We ran r²SCAN on Ti3CuZn2 [P4/mmm] (remark: without LO-TO splitting) and found that its maximum zone-center phonon frequency (no LO-TO splitting) is 253 cm⁻¹.

We ran EAM (force field) on Au5Ag [Cmmm] and found that its volume is 16.9 Å3/atom.

We ran HSE on SrSiN₂ [I4̄2d] and found that its theoretical E_gap is 4.65 eV. Experimentally, SrSiN2 (P21/c) has a band gap of 4.2 eV (powder, diffuse reflectance).

When BaTaN₂ [R3̄m] is calculated with r²SCAN+D3(BJ), the volume is 14.3 Å3/atom.

We ran r²SCAN+SOC on Pb2GeSn [P3m1] and found that its D(E) averaged from about 0.2 eV below to about 0.2 eV above EF is 0.164 states/eV per atom.

We ran PET-OMat-S (machine-learned potential) on Co₂NiAl₂ [R3m] and found that its minimum optical phonon frequency ω_min at the Γ point (imaginary modes negative) is 175.9 cm⁻¹.

When β-Co₂As₂O₇ [C2/m] (P = 5 GPa) is calculated with mBJ, the highest spin moment of any atom is 2.823 μB.

We ran r²SCAN0 on ordered GaAs₀.₇₅Sb₀.₂₅ [I4̄2m] and found that its theoretical E_gap is 1.72 eV. Experiment gives GaAs0.75Sb0.25 (alloy, F-43m) a band gap of 1.08 eV (film, 300 K, photoemission).

We ran GGA-PBEsol on ReIr₅ [Cmmm] and found that its formation energy per atom is -0.11 eV per atom.

We ran GGA-PBEsol on ZrTiTa₂Si₂ [P4mm] and found that its D(E) averaged from about 0.4 eV below to about 0.4 eV above EF is 0.491 states/eV per atom, its maximum zone-centre vibrational frequency of the computational cell is 392.1 cm⁻¹ and its E_mix (ref. ZrTaSi and TiTaSi, both P4/nmm) is 14.14 meV atom⁻¹.

When Ba2ScAsS2O4 [I4/mmm] is calculated with r²SCAN, the volume is 16.6 Å3/atom.

When YCrF6 [R-3] (-4.5% biaxial strain in the (0001) plane, other dimensions held) is calculated with PBE0, the theoretical E_gap is 6.65 eV.

We ran GGA-PBEsol on C15b HfNi₅ and found that its theoretical E_gap is 0.00 eV.

When LuRhH₆ [R3̄m] (lattice parameters set to LaRhH₆ values) is calculated with SevenNet-0 (machine-learned potential) (remark: without LO-TO splitting), the maximum zone-center phonon frequency (no LO-TO splitting) is 1820 cm⁻¹.

When ordered CdS₀.₆Te₀.₄ [I4̄m2] is calculated with optB88-vdW, the theoretical E_gap is 0.33 eV. Experiment gives CdS0.6Te0.4 (alloy) an optical gap of 1.54 eV (film, direct allowed transition, Tauc plot).

We ran r²SCAN on Sn2AsS [R-3m] (-3.6% uniaxial strain along [11-20]) and found that its D(E) averaged from about 0.2 eV below to about 0.2 eV above EF is 0.442 states/eV per atom, its average vF is 7.344 10⁵ m/s and its axial stress under uniaxial loading (tensile positive) is -2.257 GPa.

We ran PET-OMat-S (machine-learned potential) on HfCo₃Zn₂ [P4/mmm] and found that its GH is 63.14 GPa, its aggregate Young's modulus Y (VRH) is 165.9 GPa, its stiffness matrix element C11 is 189.5 GPa, its stiffness matrix element C12 is 135.2 GPa, its stiffness matrix element C13 is 111.8 GPa and its stiffness matrix element C33 is 244.6 GPa.

We ran AM05 on CaMo2O4 [I41/amd] (+3.6% uniaxial strain along [100]) and found that its total magnetic moment per atom is 0.00 Bohr magnetons per atom.

We ran r²SCAN on HfSSe [Pnma] (remark: doubtful: two programs disagree under PBEsol) and found that its volume is 21.3 Å3/atom.

We ran WC on NbPt [P4/mmm] and found that its D(E) averaged from about 0.2 eV below to about 0.2 eV above EF is 0.596 states/eV per atom and its average vF is 6.156 10⁵ m/s.

We ran GFN1-xTB (tight binding) on anatase TiO2 [I41/amd] (+1.6% uniaxial strain along [001], other dimensions held) and found that its theoretical E_gap is 1.72 eV. As measured, unstrained TiO2 (anatase, I41/amd) has a band gap of 3.2 eV.

We ran r²SCAN on W₂ZnO₄ [Fd3̄m] and found that its a-axis lattice constant is 8.523 angstrom, its mass density is 10.66 g/cm3 and its mean distance to the closest neighbouring atom is 1.936 angstrom.

When PdAg₂Br₆ [P3̄1m] is calculated with GGA-PBEsol, the volume is 24.6 Å3/atom.

We ran r²SCAN+D3(BJ)-ATM+SOC on IrAlO₄ [I4₁md] and found that its D(E) averaged from about 0.4 eV below to about 0.4 eV above EF is 0.290 states/eV per atom.